In experiments on ZnSiP2 (I-42d), the smallest direct gap is 2.96 eV (298 K). When ZnSiP2 (zinc silicon diphosphide) (Pna21) is calculated with PBEsol, the calculated lowest direct bandgap is 1.353 eV.
When KCdSbCl6 (P312) (-1% (0001) biaxial strain) is calculated with optPBE-vdW, the calculated lowest direct bandgap is 3.429 eV.
When BaSr3O4 (Pm-3m) (2 GPa) is calculated with MS-B86bl, the calculated lowest direct bandgap is 2.861 eV.
In experiments on unstrained GeBi4Te7 (P-3m1), the band gap is 0.21 eV (powder, temperature dependence of resistivity in the intrinsic region). When GeBi4Te7 (P-3m1) (-2.4% [11-20] uniaxial strain) is calculated with r2SCAN+rVV10, the calculated lowest direct bandgap is 0.736 eV.
We ran LDA on K2Li2SnTe4 (Fmm2) and found that its calculated lowest direct bandgap is 1.139 eV.
When InAlB2As4 (Pmm2) is calculated with r2SCANh, the calculated lowest direct bandgap is 0.953 eV.
When BeCdSi2As4 (I-4) is calculated with HSE06, the calculated lowest direct bandgap is 1.873 eV.
When SnGeSi2O8 (Immm) is calculated with HSE06, the calculated lowest direct bandgap is 4.596 eV.